Computed values

rock-salt BaTe [Fm-3m] by LDA => volume 40.5 Å³ per atom; vs measured: volume = 42.62 Å³/atom (diffraction)
roquesite (CuInS2) by PBEsol => volume 20.8 Å³ per atom; vs measured: volume = 21.22 Å³/atom (diffraction)
NaInSe2 [R-3m] by vdW-DF3-opt2 => volume 24.1 Å³ per atom; vs measured: volume = 23.79 Å³/atom (diffraction)
monoclinic La2Ti2O7 by LAK => volume 13.1 Å³ per atom; vs measured: volume = 12.65 Å³/atom (diffraction)
delafossite CuGaO2 [R-3m] by optB88-vdW => volume 11.3 Å³ per atom; vs measured: volume = 11.32 Å³/atom (diffraction)
CsCl-type YAg by PBE0 => volume 24.2 Å³ per atom; vs measured: volume = 23.70 Å³/atom (diffraction)
kotoite-type Mg3(BO3)2 by revPBE => volume 9.8 Å³ per atom; vs measured: volume = 9.29 Å³/atom (diffraction)
vysotskite (PdS) [P42/m] by revPBE+D3 => volume 16.8 Å³ per atom; vs measured: volume = 17.07 Å³/atom (diffraction)
rock-salt MnS by r²SCAN => volume 17.3 Å³ per atom; vs measured: volume = 17.82 Å³/atom (diffraction)
CuAlTe2 [I-42d] by r²SCAN => volume 27.4 Å³ per atom
EuIrGe3 [I4mm] by r²SCAN+D4 => volume 19.5 Å³ per atom
rock-salt SnTe by r²SCAN+D3 => volume 31.7 Å³ per atom; vs measured: volume = 31.45 Å³/atom (diffraction)
α-AlO(OH) by BEEF-vdW => volume 7.7 Å³ per atom; vs measured: volume = 7.37 Å³/atom (diffraction)
GaBr3 [P21/c] by r²SCAN0 => volume 34.9 Å³ per atom; vs measured: volume = 32.76 Å³/atom (diffraction)
CaTaO2N [Pmc21] by PBE+D3 => volume 12.3 Å³ per atom
YNiAl2 [Cmcm] by RPBE => volume 18.4 Å³ per atom